First-principles data

## CuAu-ordered GaAlAs2 (space group P-4m2)
r2SCAN+rVV10 results
incompressibility: 76 GPa

## orthorhombic BaZrTe₆ (space group No. 38), +1.5% equibiaxial strain in (001)
PBE+D3(BJ) results
maximum first-shell bond length around zirconium: 3.226 Å
out-of-plane strain ε⊥ for the (001) orientation: -0.874 %

## cubic FeCoAgPb (space group No. 216), external pressure of 3 GPa
DFT (PBE) results
remark: doubtful
DOS within ~0.2 eV of EF: 0.573 states/eV per atom
spin polarization around the Fermi energy: -33.92 %

## trigonal Cd₂SSe (space group No. 156), +2.4% equibiaxial strain in (101̄0)
HSE06@PBE results
computed minimum direct energy gap: 1.208 eV

## In5AlAs6 (space group P-4m2), on the lattice of In5AlP6
DFT (PBEsol) results
mean nearest-neighbour (NN) spacing: 2.503 Å
average distance from the As site to its 4 nearest neighbors: 2.516 Å

## monoclinic Ga₂Al₂SiO₈ (space group No. 8), +0.75% equibiaxial strain in (001)
mBJ results
computed band gap Eg: 5.41 eV

## Fe2Co2PtNi (space group Amm2), +2% biaxial strain in the (001) plane
MACE-MPA-0 (machine-learned potential) results
volume per atom: 12.3 A^3/atom

## Re2SSeTe2 (space group P3m1)
r2SCAN+rVV10 results
DOS within ~0.2 eV of EF: 0.861 states/eV per atom

## Bi₂S₃, 2D sheet
HSE06@PBE results
valence band maximum below the vacuum level: 6.37 eV

## GeS (space group F-43m)
WC results
remark: doubtful: it includes the strain energy of another functional's geometry
E − E_rocksalt: 359.6 meV per atom

## cubic BaTiO₃ (space group No. 221), with the lattice vectors of PbTiO₃
GW (G0W0 from PBE) results
computed band gap Eg: 3.19 eV
experiment: unstrained BaTiO3 (Pm-3m): band gap 3.41 eV (thermal gap from high-temperature equilibrium conductivity (above 600 C), conductivity minimum vs PO2)

## tetragonal TiMg (space group No. 123)
DFT (PBEsol) results
magnetization M: 0.46 μ_B/atom

## Ge3Si7 (space group R3m), -0.8% biaxial strain in the (010) plane
GFN1-xTB (tight binding) results
volume per atom: 22.4 A^3/atom

## TaTi2C2Si (space group P-6m2)
DFT-LDA results
remark: doubtful: the average over energy may be far from the value at the Fermi level itself, and can even change the other way
DOS within ~0.4 eV of EF: 0.355 states/eV per atom

## Al5P2As2Sb (space group Imm2)
DFT (PBEsol) results
incompressibility: 73 GPa

## tetragonal BaFeCoAs₂ (space group No. 119)
DFT (PBEsol) results
DOS within ~0.2 eV of EF: 0.576 states/eV per atom

## tetragonal SrHI (space group No. 129)
PBE+D3(BJ) results
remark: without LO-TO splitting
highest Γ-point phonon frequency: 883 cm⁻¹

## cubic CaZrO₃ (space group No. 221), external pressure of 4.5 GPa
DFT (PBEsol) results
volume per atom: 13.4 A^3/atom
experiment: CaZrO3 (Pm-3m) at ambient pressure: volume 12.99 Å³/atom (diffraction)

## tetragonal ZrGeTe (space group No. 129), -1.2% uniaxial deformation along [001]
DFT-LDA results
remark: without LO-TO splitting
highest Γ-point phonon frequency: 248 cm⁻¹

## AgIn3 (space group I4/mmm)
DFT (r2SCAN) results
DOS within ~0.2 eV of EF: 0.388 states/eV per atom
average vF: 13.25 10⁵ m/s

## rutile VO2 (space group P42/mnm), spins alternating (110) planes
DFT (PBEsol) results
volume per atom: 9.6 A^3/atom
experiment: VO2 (P42/mnm): volume 9.77 Å³/atom (diffraction)

## orthorhombic Ti₄CN₃ (space group No. 65), -0.8% uniaxial deformation along [001]
DFT (PBE) results
volume per atom: 9.7 A^3/atom

## rhombohedral Fe₂S₃ (space group No. 167), -1.5% uniaxial deformation along [0001]
DFT (PBEsol) results
strain-induced change in total energy: 1.495 meV per atom
uniaxial stress (+ tensile, − compressive): -2.479 GPa

## rhombohedral Ca₂TiGeO₆ (space group No. 146)
mBJ results
computed band gap Eg: 4.37 eV